First-principles data

crystal & symmetry & case & theory & remark & calculated energy band gap [eV] & expt. \\
\hline
Ge2Sb2Se5 & Cm & +1.5% uniaxial strain along [100] & mBJ & doubtful: the cells may differ in a second way, such as a distortion that only some of them made, so their differences needn't come from the stated change & 0.3 & - \\
orthorhombic CFN & Imm2 & 1 GPa & B1WC & - & 7.4 & - \\
hexagonal Mn2P (dimanganese phosphide) & P6_3/mmc & - & PBEsol+DMFT & - & 0.0 & Mn2P (P-62m): band gap = 0 eV (a metal, no gap) \\
cobaltite (cobalt arsenic sulfide) & - & - & GW (G0W0@PBE) & - & 1.2 & band gap = 0.75 eV (cobaltite, 298 K) \\
tetragonal In3P2Sb & I4/mmm & 2 GPa & HISS & - & 0.0 & - \\
K2Ag2TiSe4 & C222 & - & HSE06 hybrid DFT & - & 2.2 & - \\
Ti3Ni4Ge4 & Immm & - & DFT-LDA & - & 0.0 & - \\
Bi2Te3 & Fdd2 & - & r2SCAN meta-GGA & - & 0.4 & Bi2Te3 (Sb2Te3 type): band gap = 0.13 eV (single crystal, 290 K, indirect, nearly intrinsic crystal, optical transmission) \\
nickel(II) orthosilicate spinel & - & -1.5% [111] uniaxial strain & MVS & doubtful: the differences between the cells may be largely numerical noise or rounding & 2.2 & - \\
rhombohedral TlGaF6 & R-3 & +1.5% isotropic strain within the (0001) plane & HSE06 hybrid DFT & - & 4.9 & - \\
orthorhombic La4In5S13 & Pbam & - & v2-sregTM & - & 0.0 & - \\
tetragonal AcInOSe2 & P4/nmm & using the AcInOS2 cell parameters & MS2 & - & 0.9 & - \\
K2MgCl2I2 & I4/mmm & at 1.5 GPa & DD-r2SCANH & - & 6.4 & - \\
rhombohedral Pb3Cd2Te5 & R-3m & - & LAK & - & 0.3 & - \\
Ag3PO4 & P-43n & +2.25% biaxial strain in the (001) plane & PBE0 & - & 2.5 & - \\
orthorhombic NbRuCoAl & Pmmm & - & HSEsol & - & 0.0 & - \\
zinc-blende boron nitride & - & - & GFN1-xTB (tight binding) & - & 9.8 & band gap = 6.0 eV (cubic) \\
RuPt6Ni & P4/mmm & - & DFT-LDA & - & 0.0 & - \\
monoclinic Sr2MnWO6 & P2_1/c & - & r2SCAN meta-GGA & not the ground state & 0.8 & - \\
hexagonal Pt2In & P6_3/mmc & 10 GPa & r2SCAN+SOC & - & 0.0 & - \\
triclinic C11H13ClN2O & P-1 & +0.5% [100] uniaxial strain & rVV10 & - & 3.0 & - \\
trigonal RuCoCu2Al6 & P3m1 & - & DFT (PBEsol) & - & 0.0 & - \\
cubic PdAgZnAl & P-43m & - & HSE06 hybrid DFT & - & 0.0 & - \\
tetragonal CrPt2In & P4/mmm & - & optB88-vdW & - & 0.0 & - \\
rhombohedral ZnMoO3 & R3c & - & DFT (PBEsol) & - & 0.0 & - \\
monoclinic LaYbH2O4 & Pm & - & r2SCAN meta-GGA & 4f levels left out & 4.3 & - \\
rock-salt HgTe & Fm-3m & at 1 GPa & DFT (PBEsol) & - & 0.0 & HgTe (phase not stated) at ambient pressure: band gap = 0.0 eV (zero-gap material) \\
monoclinic Ag6Ge2O7 & P2_1 & ε = +2% along [001], all other strain components zero & DFT (PBEsol) & - & 0.0 & - \\
tetragonal In3AlAs2Sb2 & P-4m2 & +3.6% [100] uniaxial strain & HSE06 hybrid DFT & - & 0.4 & - \\
PtInPb & P4/nmm & - & HSE12+SOC & - & 0.0 & - \\
tetragonal BaPbAg2Te2F2 & P4mm & - & HSE06 hybrid DFT & - & 1.8 & - \\
tetragonal AgInGa5 & P4/mmm & +1.2% isotropic strain within the (110) plane & HSEsol+SOC & - & 0.0 & - \\